DFT results

crystal; space group; case; theory; result; measured
LuNiP; P63/mmc; -; DFT (r2SCAN); "shear modulus 68 GPa; Young's modulus 176 GPa"; -
Na2IrO4; Pbam; -; r2SCAN+rVV10; "density 6.05 g/cm³; energy above competing phases -6 meV/atom; cohesive energy 4.34 eV/atom; states at Fermi level 0.56 per eV per atom"; -
NaPdF4; P21/c; -; DFT (r2SCAN); formation energy -2.03 eV/atom; -
CoMn2F6; C2/c; -; r2SCAN+U; volume 11.9 Å³/atom; -
Rb2K2OsO4; C2/m; -; DFT (r2SCAN); volume 20.0 Å³/atom; -
Y2MnCoC2; P42/mnm; -; DFT (r2SCAN); formation energy -0.37 eV/atom; -
KInZrS4; P21/m; -; DFT (PBE); formation energy -1.21 eV/atom; -
B2TeO5; C2; -; DFT (r2SCAN); "density 3.84 g/cm³; cohesive energy 5.56 eV/atom"; -
Ag2Sn2Te3; R-3m; start: HSE06; G0W0 from HSE06; "least direct gap by G0W0 from HSE06 0.88 eV; excess of the least direct gap over the band gap by G0W0 from HSE06 0.10 eV"; -
NaBeP; P63/mmc; -; a fit to the RPA's screening (on r2SCAN's bands); inverse range of the screening 1.16 Å⁻¹; -
PdNb2S5; C2/m; -; hybrid DFT (HSE06); computed band gap 0.00 eV; band gap 0 eV (a metal, no gap)
Rb2LiRhBr6; Pnnm; -; r2SCAN+rVV10; computed band gap 1.76 eV; -